Calculated properties

* Ru4PtGa5 (space group P4/mmm): TM (remark: doubtful: it includes the strain energy of another functional's geometry) ΔHf -0.46 eV per atom
* Ni7AgIn4 (space group Imm2): BEEF-vdW (remark: doubtful: it includes the strain energy of another functional's geometry) ΔHf 0.05 eV per atom
* ordered Ba0.5Ca0.5InBi2 (space group Imma): PET-OMAD-S (machine-learned potential) (remark: without LO-TO splitting) highest optical phonon frequency at Γ 145 cm⁻¹
* CdCrF6 (space group R-3): HISS net spin moment 0.25 μ_B/atom
* Al4Nb3C6 (space group R-3m): SevenNet-l3i5 (machine-learned potential) C44 119.6 GPa, Voigt-Reuss-Hill Poisson ratio ν_VRH 0.260, polycrystalline longitudinal sound velocity 8.309 km/s, transverse wave speed cT in a polycrystalline solid 4.731 km/s, Debye temperature derived from elastic moduli 697.0 K
* CuSn2O3 (space group P4mm): r2SCAN+D3(BJ) volume 15.9 Å³ per atom
* MgZn2Cl6 (space group C2/m): CAM-B3LYP calculated Eg^dir 9.156 eV
* TaPd (space group P4/nmm), (001) in-plane biaxial strain of +3%: LDA DOS within ~0.2 eV of EF 0.627 states/eV per atom, mean Fermi velocity ⟨vF⟩ 4.018 10⁵ m/s
* chalcopyrite cadmium tin phosphide, (001) in-plane biaxial strain of -3%: HSEsol calculated energy band gap 1.18 eV [experimental value: unstrained CdSnP2 (I-42d): band gap = 1.2 eV]
* Ge3C (space group Imm2): rev-vdW-DF2 volume 17.3 Å³ per atom
* Hf2PtNiSi2 (space group R3m): LDA harmonic mean of the directional hole effective masses 0.725 m0
* 2H-molybdenum ditelluride (space group P63/mmc), strained +3% in shear between [11-20] and [0001]: r2SCAN+rVV10 mean nearest-neighbor separation 2.718 Å, shortest Mo–neighbor distance in the first coordination shell 2.718 Å, longest Mo–neighbour distance in the first coordination sphere 2.723 Å
* Ag2SbGaTe4 (space group Aem2): PET-MAD-S 1.6 (machine-learned potential) maximum phonon frequency at Γ (simulation cell) 207.9 cm⁻¹, energy difference ΔE with respect to the Fmm2 ordered configuration 40.34 meV/atom
* L10 NiFe (space group P4/mmm): PBEsol DOS within ~0.2 eV of EF 0.645 states/eV per atom, mean Fermi velocity ⟨vF⟩ 4.546 10⁵ m/s, spin polarization near the Fermi level -30.97 %, largest single-site spin moment (m_max) 2.533 Bohr magnetons [experimental value: NiFe (alloy, Fm-3m): ordered moment = 2.6 μB (for Fe, neutron diffuse scattering)]
* RhPt6Ag3 (space group P3m1): MACE-MPA-0 (machine-learned potential) G_VRH 44.85 GPa, Hill-averaged Young's modulus 124.0 GPa, C11 283.5 GPa, C12 155.8 GPa, C13 115.1 GPa, C33 252.7 GPa
* Hf3Ti3CoSeS (space group P-6), (0001) in-plane biaxial strain of -1.6%: PBEsol DOS within ~0.2 eV of EF 0.686 states/eV per atom, mean in-plane stress (negative in compression) -4.031 GPa
* ScRhGeAl4 (space group P4/mmm): r2SCAN volume 16.8 Å³ per atom
* Ag6In2SnSb (space group P-6m2): PBEsol volume 21.2 Å³ per atom
* Fe3Zn2Sn (space group P-3m1): PBEsol DOS within ~0.2 eV of EF 1.256 states/eV per atom, spin polarization near the Fermi level -57.11 %, largest single-site spin moment (m_max) 2.053 Bohr magnetons
* anatase titanium dioxide (space group I41/amd), -0.5% strain applied along the [100] axis: HSE06+BSE ground-state direct-exciton binding energy 0.362 eV, E_opt (first bright exciton) 3.686 eV, strong optical absorption onset E_onset at 10 μm⁻¹ 3.539 eV, reflectivity R(λ = 589 nm) 19.17 %, refractive index at 589 nm 2.558 [experimental value: TiO2 (I41/amd): exciton binding = 0.18 eV (for the direct exciton, relative to the direct gap, at 20 K, by photoemission and ellipsometry, on an n-doped single crystal); unstrained TiO2 (anatase, I41/amd): refractive index = 2.55 (visible)]
* Fe3PdPtNi7 (space group Pmmm): v2-sregTM net spin moment 1.20 μ_B/atom
* BaLa2O4 (space group Cmcm): HSE06 length of lattice vector a 3.621 Å, lattice parameter b 12.00 Å, cell parameter along the c axis 11.78 Å, density 6.218 g/cm3, mean nearest-neighbor separation 2.434 Å
* IrRu6 (space group R-3m), lattice parameters set to IrCo6 values: r2SCAN mean nearest-neighbor separation 2.512 Å, average distance from the Ru site to its 12 nearest neighbors 2.540 Å
* Fe2BC (space group P-6m2): SevenNet-l3i5 (machine-learned potential) (remark: without LO-TO splitting) highest optical phonon frequency at Γ 732 cm⁻¹
* Ac2NOCl (space group P3m1): SevenNet-l3i5 (machine-learned potential) bulk modulus B 37 GPa
* PbMgSeTe (space group P4mm): rSCAN (remark: doubtful: it includes the strain energy of another functional's geometry) ΔHf -0.77 eV per atom
* Li3NbS2Se2 (space group Cmm2), (100) in-plane biaxial strain of -1.6%: PBEsol strain energy 1.124 meV/atom, mean in-plane stress (negative in compression) -0.331 GPa
* A15 V3Pt (space group Pm-3n), at 3 GPa: r2SCAN DOS within ~0.2 eV of EF 1.358 states/eV per atom
* LaGaH4F2 (space group I4/mmm): r2SCAN (remark: doubtful) harmonic mean of the directional hole effective masses 0.536 m0
* Al2TaC2 (space group Imm2): TASK DOS within ~0.4 eV of EF 0.325 states/eV per atom
* PbGe2Cl6 (space group C2/m), -3% strain applied along the [100] axis: r2SCAN harmonic mean of the directional hole effective masses 2.385 m0
* Zr2RhCu3Al2 (space group P3m1): r2SCAN ΔHf -0.54 eV per atom